GW (G₀W₀@r²SCAN) run on B-Nb2O5 (#15), Zr-for-Nb substitution (Zr_Nb), 1 out of 8 finished: computed widest band gap in the vicinity of the Fermi level = 2.595 eV, computed E_LUMO − E_HOMO = 1.689 eV [measured: undoped Nb2O5 (orthorhombic T-phase, Pbam): band gap 3.42 eV (powder, UV-vis spectroscopy)]
DFT-PBEsol run on ilmenite-type ZnSiO3 (R-3) finished: computed widest band gap in the vicinity of the Fermi level = 3.859 eV, computed E_LUMO − E_HOMO = 3.859 eV
DFT-HSE06 run on Ag2TeS2Se (Cmc21), Sb substituting for Se, 1 in 4 finished: computed widest band gap in the vicinity of the Fermi level = 1.052 eV, computed E_LUMO − E_HOMO = 0.000 eV
r²SCAN+rVV10 run on HfSn4S2Se8 (P3m1) finished: computed widest band gap in the vicinity of the Fermi level = 0.704 eV, computed E_LUMO − E_HOMO = 0.704 eV